Simulation summary

* tetragonal tungstic oxide (P-42_1m): DFT (r2SCAN) atomic volume 13.9 Å^3/atom; vs lab value: WO3 (P21/c): volume 13.24 Å³/atom (diffraction)
* monoclinic K4B10O15(OH)4 (C2/c), vacancy on the oxygen sublattice, crystallographic site 8f, atomic coordinates (0.02, 0.21, 0.63): hybrid DFT (HSE06) (remark: further charges may be stable) (2+/0) defect level above the top of the valence band 3.91 eV, (2+/0) defect level below the bottom of the conduction band 3.10 eV
* B1 tantalum monocarbide, isolated Ag impurity: DFT (r2SCAN) (remark: it replaces Ta) ΔH_soln (at solute saturation) 4.13 eV, relaxation volume ΔV_rel 3.7 Å³ per solute atom
* Ag2GeO3 (P212121), interstitial Ag, in equilibrium with the phases into which the crystal would decompose: r2SCAN with HSE06 band edges defect formation enthalpy with the Fermi energy at midgap 1.06 eV
* tetragonal Mg7NiO8(001) (P4/mmm), terminated by Mg2O2 over Mg2O2 and MgNiO2, from the bulk band edges: r2SCAN+U valence band maximum below the vacuum level 5.05 eV
* Cu3AsS4 (Pmn21), (010) surface, ending in Cu2S2 over CuAsS2, from the bulk band edges: hybrid DFT (HSE06) valence band maximum below the vacuum level 5.54 eV
* triclinic ordered TiGe0.125Si0.875 (P-1), isolated P impurity: DFT (r2SCAN) (remark: it replaces Ge) ΔH_soln (at solute saturation) 0.41 eV, relaxation volume ΔV_rel -4.6 Å³ per solute atom
* ThNI (P4/nmm), interstitial N: hybrid DFT (HSE06) (remark: further charges may be stable) (3+/1+) defect level above the top of the valence band 1.07 eV, (3+/1+) defect level below the bottom of the conduction band 2.64 eV, (1+/1−) defect level above the top of the valence band 1.39 eV, (1+/1−) defect level below the bottom of the conduction band 2.32 eV, (1−/3−) defect level above the top of the valence band 3.46 eV, (1−/3−) defect level below the bottom of the conduction band 0.25 eV
* tetragonal Sr5Pd2In(110) (I4/mcm), terminated by half a plane of Sr4Pd2 over Pd: DFT (r2SCAN) workfunction 2.34 eV
* orthorhombic ordered CdTe0.75S0.25(010) (Pmm2), terminated by CdS over CdTe, from the bulk band edges: hybrid DFT (HSE06) valence band maximum below the vacuum level 5.67 eV
* Li4NpO5 (I4/m), (110) surface, ending in Li over O and Li: DFT (r2SCAN) local moment on the neptunium atoms nearest the surface 0.95 Bohr magnetons
* orthorhombic Zn2InTaN4(120) (Pmn2_1), terminated by ZnN over In, N and ZnN: DFT (r2SCAN) unoccupied surface-state depth (Ec − Ess) 0.11 eV, scalar surface stress ½ Tr f (positive if tensile) -0.9 N/m
* cubic CrIr3 (Pm-3m), neutral vacancy on the chromium sublattice, Cr-rich growth conditions: DFT (r2SCAN) formation energy before relaxation 3.24 eV, change in total magnetic moment -3.3 Bohr magnetons
* monoclinic BaMgIn11(010) (C2/m), terminated by 2 In over 2 In and 2 In and, on the other side, terminated by BaMgIn over 2 In: DFT (r2SCAN) average surface energy 0.48 J m-2, mean tensile surface stress averaged over in-plane directions 1.0 N/m
* monoclinic zirconium oxide, pair made of a carbon dopant on an oxygen site and a fluorine dopant on an oxygen site: hybrid DFT (HSE06) metastable (3+/2+) defect level above the top of the valence band 2.55 eV, metastable (3+/2+) defect level below the bottom of the conduction band 2.66 eV, metastable (2+/1+) defect level above the top of the valence band 2.84 eV, metastable (2+/1+) defect level below the bottom of the conduction band 2.37 eV, metastable (1+/0) defect level above the top of the valence band 3.01 eV, metastable (1+/0) defect level below the bottom of the conduction band 2.20 eV
* orthorhombic lead hexafluorozirconate(110) (Cmme), terminated by 2 F over F, from the bulk band edges: hybrid DFT (HSE06) valence band maximum below the vacuum level 9.32 eV